crystal  space group  case  method  remark  result  measured
Y10HfN12  I4/mmm  -  r²SCAN  the magnetic order is undecided  largest atomic moment 0.08 μB; magnetisation 0.01 T; size of the spin polarisation at Fermi level 16 %  -
Cu(NO3)2(102)  P41212  -  r2SCAN+U+rVV10  perhaps lowered by a distortion  surface energy 0.08 J/m²  -
ordered Hf1.5Zr1.5TaO3NS4  P1  N-on-O antisite  the study of a defect (r2SCAN, against HSE06's band edges)  -  defect's formation energy in mid-gap, under the growth that favours it 0.87 eV  -
HfGe2O6  Pbcn  -  HSE  -  theoretical band gap 4.89 eV  -
Magnéli phase Ti7O13  -  -  r2SCAN+U  -  density 4.23 g/cm³; energy above competing phases 3 meV/atom  -
FeAsO4  P-1  -  r2SCAN+U+rVV10  -  formation energy -1.52 eV per atom  FeAsO4 (P21/c): formation enthalpy -899 kJ/mol (298.15 K, calorimetry)
Ba3Ca2As2Te2  R-3m  -  r2SCAN+rVV10  -  net magnetic moment 0.00 μB per atom  -
Na3TeF  Pm-3m  -  DD-RSH-CAM  -  theoretical band gap by DD-RSH-CAM 4.32 eV  -
K2(NO2)(NO3)  P1  -  r²SCAN  -  volume 16.3 Å³ per atom  -
TaAu2(001)  I4/mmm  -  r²SCAN  -  surface energy 1.20 J/m²  -
CsMgSiTe3  P-31m  -  r2SCAN with spin-orbit coupling  -  spin splitting at the valence edge in r2SCAN 0.000 meV; linear coefficient of the valence edge's spin splitting in r2SCAN 0.00 eV Å; share of Rashba's pattern in the valence edge's spins in r2SCAN 0.00 %; spin splitting at the conduction edge in r2SCAN 0.000 meV; linear coefficient of the conduction edge's spin splitting in r2SCAN 0.00 eV Å  -
LiNi3Al2  P-3m1  -  r²SCAN  -  volume 11.4 Å³ per atom  -
K2MnBAsO6  P21  -  r2SCAN+U  -  theoretical band gap 3.14 eV  -
Cr22VReO72  Pm  -  HSE  -  theoretical band gap 1.36 eV  -
Ti6C2O(110)  P42/mnm  -  r²SCAN  -  surface energy 2.46 J/m²  -
MnFe3Ge4  R3  -  r²SCAN  -  bulk modulus 130 GPa  -